DFT results

Calculations on ordered Cd0.25Zn0.75S0.75Se0.25 (Pmm2, #25) with revPBE0 yield a calculated lowest direct band-gap energy E_dir of 3.329 eV.
Calculations on Pb2AgCu3S4Se2 (P1, #1) with PET-OMat-S (machine-learned potential) yield a lowest zone-centre optic mode frequency (negative when imaginary) of 35.98 1/cm.
Calculations on ordered GaTe0.5S0.5 (P-6m2, #187) (P3m1 ordering, 0% unlike pairs) with HSE06+D3 yield a mean atomic volume of 26.3 Å^3/atom.
Calculations on Al2GeO (I-42d, #122) with DFT (PBEsol) yield an electronic density of states near the Fermi level (within about 0.2 eV) of 0.085 states/eV per atom.
With r2SCAN+rVV10, we obtain for Al6Pd2Ni2Ca (Amm2, #38) (lattice parameters set to CaNi2Pd2Ga6 values) an electronic density of states near the Fermi level (within about 0.4 eV) of 0.368 states/eV per atom.
Calculations on CoZr2Si2 (C2/m, #12) (uniaxial strain ε = +0.75% along [001]) with DFT (PBEsol) yield a calculated bandgap energy of 0.00 eV.
Calculations on C2H3P (Cmc2_1, #36) with PBEsol+D3(BJ) (remark: without LO-TO splitting) yield a highest-frequency Γ mode without LO–TO splitting of 2954 1/cm.
Calculations on CsTiSe2 (C2/c) with DFT (r2SCAN) (remark: doubtful) yield an average electron effective mass of 1.82 m_0.
Calculations on Cu2CeSi2 (I4/mmm, #139) (P = 8 GPa) with DFT (r2SCAN) yield an electronic density of states near the Fermi level (within about 0.2 eV) of 0.814 states/eV per atom.
With mBEEF, we obtain for CrB-type ScSi (+3% (100) biaxial strain) an electronic density of states near the Fermi level (within about 0.2 eV) of 0.534 states/eV per atom, a mean Fermi velocity ⟨vF⟩ of 4.286 10⁵ m/s, a strain energy Es of 18.35 meV/atom and a half-trace of the in-plane stress tensor (compression negative) of 5.802 GPa.
With rev-vdW-DF2, we obtain for HfW2S2Se2Te2 (P3m1, #156) a ΔHf of -0.60 eV atom⁻¹.
Calculations on Cu2ScLuO2Se2 (P4mm, #99) (P = 10 GPa) with hybrid DFT (HSE06) yield a calculated lowest direct band-gap energy E_dir of 2.716 eV.
As measured, Kr (solid, Fm-3m) has a band gap of 11.7 eV (20 K, optical absorption). Calculations on Kr (Im-3m, #229) with revPBE0 yield a calculated bandgap energy of 9.63 eV.
Measurements on ZrGe2 (Cmcm) find a volume of 17.78 Å³/atom (diffraction). Calculations on ZrGe2 (P6/mmm) with PET-OMAD-S (machine-learned potential) yield a mean atomic volume of 18.6 Å^3/atom.
With optPBE-vdW, we obtain for Al6AuCuLa6Si4 (P-62m, #189) (+3% (0001) biaxial strain) a calculated bandgap energy of 0.00 eV.
With hybrid DFT (HSE06), we obtain for CoPt4Fe3 (I4/mmm) (remark: not the ground state) an electronic density of states near the Fermi level (within about 0.4 eV) of 0.281 states/eV per atom, a near-EF spin polarization of -18.94 % and a highest spin moment of any atom of 3.680 μB.